DFT results

With CHGNet 0.3.0 (machine-learned potential), we obtain for NbO₈TaY₂ in C222 (at 3 GPa) a mean atomic volume of 15.0 Å³ per atom.
With DFT (PBE), we obtain for ordered InP₀.₅As₀.₅ in P3m1 a mean atomic volume of 28.0 Å³ per atom.
With GFN1-xTB (tight binding), we obtain for alpha-GaN a mean atomic volume of 13.0 Å³ per atom. When GaN (P63mc) is measured, the volume is 11.52 Å³/atom (diffraction).
With GFN1-xTB (tight binding), we obtain for Mo₂S₇SeW₂ in Pm (remark: doubtful: it relaxed to a cell whose proportions differ from the given one's by over 8%) a mean atomic volume of 17.5 Å³ per atom.
With DFT (PBEsol), we obtain for NaTl-type AlLi a mean atomic volume of 15.8 Å³ per atom.
With PET-OMAD-S (machine-learned potential), we obtain for As₂MoRbRu in I-4m2 a mean atomic volume of 22.6 Å³ per atom.
With DFT (PBEsol), we obtain for Co₂Ti in P6₃/mmc a mean atomic volume of 11.8 Å³ per atom. Experimentally, Co2Ti (Fd-3m) has a volume of 12.55 Å³/atom (diffraction).
Calculations on ordered Sc₀.₂₅Al₀.₇₅N in P3m1 with DFT (PBE) yield a mean atomic volume of 11.6 Å³ per atom.
With BKS (force field), we obtain for orthorhombic tridymite (O₂Si) in C222₁ a mean atomic volume of 14.8 Å³ per atom. As measured, it has a volume of 15.08 Å³/atom (diffraction).
Calculations on Ba₃N₂O₁₂Si₆ in P-3 (-2% uniaxial strain along [1-100]) with DFT (PBEsol) yield a mean atomic volume of 13.5 Å³ per atom.
Calculations on CoRuSi₄ in P4/mmm with SevenNet-l3i5 (machine-learned potential) (remark: doubtful: it relaxed to a cell whose proportions differ from the given one's by over 8%) yield a mean atomic volume of 13.9 Å³ per atom.
With MACE-MPA-0 (machine-learned potential), we obtain for O₆Si₂Sn in C2 (+1% uniaxial strain along [001]) a mean atomic volume of 15.0 Å³ per atom.
With PBE+D3(BJ), we obtain for CdMgTe₄Zn₂ in Pmm2 (+4.5% uniaxial strain along [010]) a mean atomic volume of 31.9 Å³ per atom.
With r2SCAN+D3(BJ)-ATM, we obtain for CaO₆SrTi₂ in I-42m (-1.2% biaxial strain in the (001) plane) a mean atomic volume of 11.3 Å³ per atom.
With PET-OMAD-S (machine-learned potential), we obtain for marshite (CuI) a mean atomic volume of 26.4 Å³ per atom. As measured, CuI (F-43m) has a volume of 29.08 Å³/atom (diffraction).
With DFT (PBE), we obtain for Cu₂S₄SnZn in I-42m (-0.8% biaxial strain in the (001) plane) a mean atomic volume of 20.4 Å³ per atom. Experiment gives unstrained Cu2S4SnZn (I-4) a volume of 20.02 Å³/atom (293 K, diffraction).
Calculations on ordered Sc₀.₅In₀.₅N in Pmmn with PET-OMat-S (machine-learned potential) yield a mean atomic volume of 12.3 Å³ per atom.
Calculations on GeHfO4 in P21/m with DFT (PBEsol) yield a mean atomic volume of 17.7 Å³ per atom. As measured, GeHfO4 (I41/a) has a volume of 10.34 Å³/atom (diffraction).
With DFT (r2SCAN), we obtain for N₅Ta₄Zr in P-6m2 a mean atomic volume of 11.1 Å³ per atom.
With SevenNet-l3i5 (machine-learned potential), we obtain for BiNi₂Sn in P-6m2 (at 4 GPa) a mean atomic volume of 17.9 Å³ per atom.
Calculations on GeO₄Zr in P4/nbm with rigid-ion Morse (force field) yield a mean atomic volume of 10.4 Å³ per atom. As measured, GeO4Zr (I41/a) has a volume of 10.41 Å³/atom (diffraction).
With DFT (PBEsol), we obtain for SnGe4Pb in C2 a mean atomic volume of 23.5 Å³ per atom.
Calculations on GeN₄Si₂ in Cc (-1.5% biaxial strain in the (001) plane) with DFT (PBEsol) yield a mean atomic volume of 9.9 Å³ per atom.
With DFT (PBEsol), we obtain for BaMgHfZrO6 in I-4 a mean atomic volume of 13.1 Å³ per atom.
With r2SCAN+rVV10, we obtain for CsNaSe in P4/nmm a mean atomic volume of 37.1 Å³ per atom. Experimentally, CsNaSe (P4/nmm) has a volume of 33.56 Å³/atom (diffraction).
With SevenNet-l3i5 (machine-learned potential), we obtain for Ba₂LaO₆Ta in R-3 (+2% biaxial strain in the (0001) plane) a mean atomic volume of 17.0 Å³ per atom.
With GFN1-xTB (tight binding), we obtain for ordered In₀.₇₅Ga₀.₂₅N in Cm a mean atomic volume of 16.1 Å³ per atom.
With DFT (PBEsol), we obtain for Co₃Ge₂SiZr₃ in P-6 a mean atomic volume of 14.8 Å³ per atom.
With MACE-MPA-0 (machine-learned potential), we obtain for ordered Ga₀.₇₅Al₀.₂₅N in Cm a mean atomic volume of 11.4 Å³ per atom.
Calculations on ordered Sn₀.₇₅Si₀.₂₅ in P3m1 with GFN1-xTB (tight binding) yield a mean atomic volume of 30.8 Å³ per atom.
With DFT (PBEsol), we obtain for NiAs-type BiPt a mean atomic volume of 22.6 Å³ per atom. Experimentally, it has a volume of 22.13 Å³/atom (diffraction).
Calculations on γ-CuTi (-1% biaxial strain in the (100) plane) with PET-OMat-S (machine-learned potential) yield a mean atomic volume of 14.2 Å³ per atom. When unstrained CuTi (P4/nmm) is measured, the volume is 14.22 Å³/atom (diffraction).